Simulation summary

- zinc sulphide, (110)-oriented film, t ≈ 10 Å, outermost S atoms replaced with Se: DFT-LDA electron affinity 3.89 eV
- WMoS4 (Pmmn), 2D form, 1 ML: r2SCAN+rVV10 electron affinity 4.20 eV
- MgTiO3, sheet: hybrid DFT (HSE06) electron affinity 1.14 eV
- Al3PAs2 (11-20) surface (P3m1), 7.9-Å-thick slab: PBE+D3 electron affinity 4.31 eV
- InGa3AsPSb2 (010) surface (Cm), 6.3-Å-thick slab: DFT (PBEsol) electron affinity 4.74 eV
- hafnia (100) surface (P4_2/nmc), 10.8-Å-thick slab: DFT (PBE) electron affinity 2.00 eV; vs expt.: HfO2 (phase not stated): electron affinity = 2.7 eV
- zinc-blende CdS (F-43m), (110) surface, 8.2 Å film: hybrid DFT (HSE06) electron affinity 3.87 eV; vs expt.: CdS (P63mc): electron affinity = 4.5 eV (approximate value)
- α-GeSe (Pnma), sheet, 4 layers: revPBE electron affinity 3.55 eV; vs expt.: GeSe (Pnma): electron affinity = 4.27 eV (ionisation energy less the band gap)